At the PBEsol level, Sn2Si2Ge [#160] (-2.4% uniaxial strain along [0001], other dimensions held) (remark: without LO-TO splitting) shows a highest zone-center phonon frequency of 400 cm⁻¹.
According to PBEsol, Mg2Al3In3 [C222] has a calculated band gap of 0.0 eV.
According to HSE06, CdSiN2 [#122] (at 2 GPa) has a calculated band gap of 3.1 eV.
At the PET-OMat-S (machine-learned potential) level, NiTe2 (nickel ditelluride) [#58] (remark: without LO-TO splitting) shows a highest zone-center phonon frequency of 192 cm⁻¹.
At the HSE06 level, GaGe5 [#164] (remark: doubtful: it includes the strain energy of another functional's geometry) shows a formation energy of 0.4 eV per atom.
According to HISS, ZnBr2 (zinc dibromide) [#137] has a calculated band gap of 4.9 eV.
At the r2SCAN level, zinc-blende cadmium(II) sulfide (+2.25% shear strain between [001] and [110]) (remark: without LO-TO splitting) shows a highest zone-center phonon frequency of 228 cm⁻¹. Experiment gives CdS (F-43m) a highest zone-centre phonon of 246 cm⁻¹ (film, 4.1 nm, 100 K, in situ resonant Raman).
According to PET-MAD-S 1.6 (machine-learned potential), BC8 silicon (+1% biaxial strain in the (111) plane, other dimensions held) has an energy relative to the unstrained cell of 2.504 meV/atom and a mean in-plane stress, positive in tension of 2.098 GPa.
At the MACE-MPA-0 (machine-learned potential) level, D022 tantalum trialuminide (+2% biaxial strain in the (001) plane, other dimensions held) (remark: without LO-TO splitting) shows a highest zone-center phonon frequency of 322 cm⁻¹.
According to PBEsol, LaCO3F [#189] has a lowest optical phonon at the zone centre (negative if imaginary) of 53.33 cm⁻¹, a mean electronic relative permittivity of 3.364, a long-wavelength refractive index (mean over directions) of 1.834 and a birefringence (extraordinary less ordinary index) of 0.139.
At the PET-OMat-S (machine-learned potential) level, GaAlPSb [P3m1] shows a volume of 25 Å³ per atom.
At the PBEsol level, ZrSi2 [P21/m] shows a volume of 16 Å³ per atom. Experiment gives ZrSi2 (Cmcm) a volume of 16.79 Å³/atom (diffraction).
According to mBEEF, TaNbRu4Pt2 [#139] has a formation energy of -0.5 eV per atom.
At the HSE06 level, InGa3P2Bi2 [#38] shows a density of states within about 0.4 eV of the Fermi level of 0.044 states/eV per atom.
According to optB88-vdW, Pb2SiGe3 [#156] has a volume of 30 Å³ per atom.
According to PET-OMat-S (machine-learned potential), Ba3Sc2S6 [#139] (remark: without LO-TO splitting) has a highest zone-center phonon frequency of 397 cm⁻¹.
At the LDA level, MnCoNiCd [#216] shows a net magnetic moment of 1.0 μB per atom.
At the PET-OMat-S (machine-learned potential) level, HfZrIr2As2 [P-4m2] shows a shear modulus (Hill average) of 58.47 GPa, a Young's modulus (Hill average) of 157.2 GPa, an elastic constant C11 of 251.9 GPa, an elastic constant C12 of 115.2 GPa, an elastic constant C13 of 138.1 GPa and an elastic constant C33 of 228.2 GPa.
At the PBEsol level, BaPt3Ag2 [#191] shows a volume of 20 Å³ per atom.
At the SevenNet-l3i5 (machine-learned potential) level, Cu2TlAlSe2S2 [#1] shows a formation energy of -0.5 eV per atom.
According to PBEsol, Cs4Au2HCl [#10] has a mean electronic relative permittivity of 3.499 and a long-wavelength refractive index (mean over directions) of 1.870.
At the HISS+SOC level, Cu2GaAlTe4 [#121] (on the lattice of Cu2InAlTe4) shows a calculated band gap of 1.0 eV. Experimentally, Cu2GaAlTe4 (alloy, I-42d) has a band gap of 1.42 eV (nanostructure).
According to PBEsol, InGaB2N3Sb [Cm] (remark: without LO-TO splitting) has a highest zone-center phonon frequency of 1267 cm⁻¹.
According to SevenNet-l3i5 (machine-learned potential), Nb8In [#69] has a formation energy of 0.1 eV per atom.
At the HSE06 level, Sc3LiAl2 [#123] (remark: without LO-TO splitting) shows a highest zone-center phonon frequency of 349 cm⁻¹.
At the r2SCAN level, MgO2 (magnesium peroxide) [#63] shows a volume of 10 Å³ per atom.
At the PBEsol level, Ga4PAsSb2 [#25] (-0.75% uniaxial strain along [010]) shows a lowest optical phonon at the zone centre (negative if imaginary) of 53.08 cm⁻¹.
At the r2SCAN level, InAl4P4As [#160] (-2% uniaxial strain along [1-100]) shows a mean transverse strain of 0.517 %.
According to rVV10, CdI2-type titanium ditelluride (+1.5% uniaxial strain along [1-100]) has a volume of 28 Å³ per atom. Measurements on unstrained TiTe2 (P-3m1) find a volume of 26.76 Å³/atom (diffraction).
According to rVV10, WMo2STe3Se2 [#8] (+1.5% biaxial strain in the (001) plane) has an energy relative to the unstrained cell of 5.259 meV/atom and a mean in-plane stress, positive in tension of 2.306 GPa.
According to rev-vdW-DF2, Zn3Sn2Te5 [#12] has a density of states within about 0.2 eV of the Fermi level of 0.265 states/eV per atom.
At the PBEsol level, Li2MgHgF6 [R3] shows an elastic Debye temperature of 317.1 K.